Calculated properties

* CsNaSb2 in C2221: HSEsol total magnetic moment per atom 0.00 Bohr magnetons per atom
* L12 Pd3La: DFT (PBE) average volume per atom 18.9 Å^3/atom [observed: volume 18.85 Å³/atom (diffraction)]